theta-dinickel silicide in P6$_3$/mmc by rev-vdW-DF2 => formation energy per atom -0.50 eV atom⁻¹; vs measured: Ni2Si (anti-PbCl2 type, low-temperature form, Pnma): formation enthalpy = -132 kJ/mol (298 K)
In$_2$GaAlP$_4$ in R3m by PET-OMat-S (machine-learned potential) => formation energy per atom -0.35 eV atom⁻¹
In$_2$GaAlO$_6$ in R3, biaxial ε$_∥$ = +1.2%, (0001) plane by GGA-PBEsol => strain energy E$_s$ 3.634 meV per atom, average in-plane stress (σ$_{xx}$ + σ$_{yy}$)/2 (tensile > 0) 4.665 GPa
B$_8$N$_7$P in Fmm2 by LDA => computed direct band gap 2.155 eV
Co$_2$RhAl in Immm by PET-OMat-S (machine-learned potential) (remark: without LO-TO splitting) => highest Γ-point phonon frequency 364 cm^-1
In$_3$B$_5$N$_8$ in P3m1 by r2SCAN+D3(BJ) => V/N 11.4 A^3/atom
27R-SiC in R3m, +3% biaxial strain in the (0001) plane by r²SCAN => average electron effective mass 0.38 m_0; vs measured: unstrained SiC (α, wurtzite, P63mc): electron mass = 0.6 m_e
Pb$_2$NiF$_6$ in Cmce by r²SCAN => largest on-site spin moment 1.760 μB
hcp Cu in P63/mmc, -2% biaxial strain in the (0001) plane by GGA-PBEsol => V/N 11.0 A^3/atom; vs measured: unstrained Cu (Fm-3m): volume = 11.81 Å³/atom (diffraction)
ordered W$_{0.5}$Mo$_{0.5}$O$_3$ in P4cc, -1.5% [001] uniaxial strain by GGA-PBEsol => computed band gap 0.70 eV
ZrMoSi$_4$ in P2, -0.8% [001] uniaxial strain by GGA-PBE => a-axis length 4.823 angstrom, unit-cell parameter b 6.657 angstrom, unit-cell edge length c 8.386 angstrom, density 5.542 g/cm3, average nearest-neighbor distance 2.578 angstrom, shortest Zr–neighbor distance in the first coordination shell 2.644 angstrom
cubic gallium antimonide by r²SCAN => density 5.506 g/cm3, average nearest-neighbor distance 2.657 angstrom, a-axis length 6.136 angstrom, mean bond length between the Sb site and its 4 nearest neighbours 2.657 angstrom; vs measured: density = 5.619 g/cm³ (single crystal, 293 K), a = 6.096 Å (zincblende, 298 K)